DFT results

Formula  Space group  Case  experiment  Theory  Volume per atom [Å³ per atom]
TiZrO4  #47  -2.4% uniaxial strain along [010]  -  DFT-r2SCAN  11.5
Nb2Si3C5  #119  -  -  DFT-r2SCAN  11.9
Na3CaYSe4  P-43m  -  -  DFT-PBEsol  30.3
GaAlAu4Y6  #47  -  -  DFT-PBEsol  22.4
Ta3Co5  Cmmm  -3.6% uniaxial strain along [010]  -  DFT-PBEsol  12.6
Ni2Ge  P4/nmm  -  -  DFT-PBEsol  12.0
Mo5MgSe8  #216  -  -  DFT (LDA)  20.6
BiTlLiCs  #160  -  -  DFT-PBEsol  36.2
In3Ga4AlAs8  Pm  -1% biaxial strain in the (010) plane  -  DFT-r2SCAN  24.5
B2 MnNi  #221  -0.5% biaxial strain in the (001) plane  unstrained MnNi (Pm-3m): volume 13.23 Å³/atom (diffraction)  MACE-MPA-0 (machine-learned potential)  12.6
PbHg4Te5  #166  -  -  DFT-r2SCAN  29.5
Y6ScInN8  P2/m  -  -  r2SCAN-L  13.9